First-principles data

crystal, space group, method, remark, result, measured
9R-BaRuO3, "R-3m, no. 166", vdW-DF2, -, local spin moment on Ru 0.79 μ_B, -
defect chalcopyrite HgGa2S4, "I-4, no. 82", r²SCAN0, -, volume 22.6 Å^3/atom, volume 22.21 Å³/atom (diffraction)
CdI2-type MgI2, P-3m1, DFT (PBEsol), -, volume 34.6 Å^3/atom, "volume 34.18 Å³/atom (150 K, diffraction)"
Gd-211 (BaGd2CuO5), -, HSE06+D3, -, theoretical smallest direct gap 3.76 eV, -
TiMn2, "P63/mmc, no. 194", vdW-DF3-opt2, -, local spin moment on Ti 0.00 μ_B; local spin moment on Mn 0.00 μ_B, -
β-FeSO4, -, PBE+U, in its own antiferromagnetic order, magnetization M 0.00 μ_B/atom, -
EuCdGeS4, "Ama2, no. 40", DFT (r2SCAN), -, local spin moment on Eu 6.82 μ_B, -
Cs3Bi2I6Cl3, "P-3m1, no. 164", BEEF-vdW, -, theoretical smallest direct gap 2.25 eV, optical gap 2.07 eV
CeNi2Al3, "P6/mmm, no. 191", RPBE, -, unit-cell parameter a 5.334 angstrom; unit-cell parameter c 4.077 angstrom, "a = 5.28, c = 4.04 Å (CaCu5 type superstructure)"
ThSi2, "P6/mmm, no. 191", r²SCAN0, -, unit-cell parameter a 4.104 angstrom; unit-cell parameter c 4.165 angstrom, "a = 4.136, c = 4.126 Å (hexagonal)"
ThO2, Fm-3m, rev-vdW-DF2, -, unit-cell parameter a 5.599 angstrom, a = 5.59 Å (cubic)
FeGe(OH)6, "P1, no. 1", HSE06+D3, D3 may have made this false, local spin moment on Fe 3.51 μ_B, -